First-principles data

Crystal, Space group, Functional, Result, expt.
mercury(I) fluoride (HgF), No. 139, vdW-DF2, lattice parameter along the a axis 3.878 Å; c 11.165 Å, "a = 3.673, c = 10.884 Å"
LiSn2As2, R-3m, rVV10, lattice parameter along the a axis 4.087 Å; c 25.716 Å, -
rock-salt calcium telluride, -, DFT (LDA), lattice parameter along the a axis 6.213 Å, a = 6.36 Å (NaCl type)
Zr5Pb3, P63/mcm, DFT-PBEsol, lattice parameter along the a axis 8.549 Å; c 5.798 Å, "a = 8.529, c = 5.852 Å (diffraction)"
Ba4Ga4SnSe12, No. 114, AM05, lattice parameter along the a axis 13.744 Å; c 6.459 Å, "a = 13.607, c = 6.51 Å (153 K, diffraction)"
hexagonal tantalum diboride, -, DFT (LDA), lattice parameter along the a axis 3.065 Å; c 3.264 Å, a = 3.078 Å (hexagonal)
hcp zinc, No. 194, hybrid DFT (HSE06), lattice parameter along the a axis 2.642 Å; c 5.065 Å, "a = 2.665, c = 4.947 Å (hcp, 298 K)"
K3B6O10Cl, R3m, DFT (LDA), lattice parameter along the a axis 9.938 Å; c 8.692 Å, "a = 10.075, c = 8.864 Å (296 K, diffraction)"
potassium wolframate (K2WO4), No. 12, vdW-DF-cx, lattice parameter along the a axis 12.386 Å; b lattice parameter 6.107 Å; c 7.551 Å; angle β between lattice vectors a and c 115.70 °, "a = 12.39, b = 6.105, c = 7.56 Å (crystal structure determination, on the paper's own axes)"
gillespite (BaFeSi4O10), -, vdW-DF-cx, lattice parameter along the a axis 7.541 Å; c 16.190 Å, "a = 7.495, c = 16.05 Å (gillespite, X-ray diffraction)"
pseudowollastonite-type strontium metasilicate, -, r2SCAN+D3, lattice parameter along the a axis 12.282 Å; b lattice parameter 7.115 Å; c 10.870 Å; angle β between lattice vectors a and c 111.55 °, "a = 12.305, b = 7.129, c = 10.861 Å (single crystal, single-crystal diffraction, on the paper's own axes)"
zinc-blende beryllium selenide, No. 216, r2SCAN+rVV10, lattice parameter along the a axis 5.148 Å, "a = 5.139 Å (sphalerite, 298 K)"
Bi4GeTe7, No. 164, SCAN, lattice parameter along the a axis 4.365 Å; c 24.441 Å, a = 4.351 Å (trigonal)
zeta-Fe2N-type divanadium carbide, -, DFT (LDA), lattice parameter along the a axis 4.468 Å; b lattice parameter 5.633 Å; c 4.944 Å, "a = 4.57, b = 5.742, c = 5.026 Å (diffraction, on the paper's own axes)"
ferrous bromide (FeBr2), No. 164, vdW-DF-cx, lattice parameter along the a axis 3.643 Å; c 6.202 Å, a = 3.772 Å (CdI2 type)
AuTeI, No. 14, OFR2, lattice parameter along the a axis 7.337 Å; b lattice parameter 7.723 Å; c 7.282 Å; angle β between lattice vectors a and c 105.60 °, "a = 7.313, b = 7.624, c = 7.255 Å (crystal structure determination, on the paper's own axes)"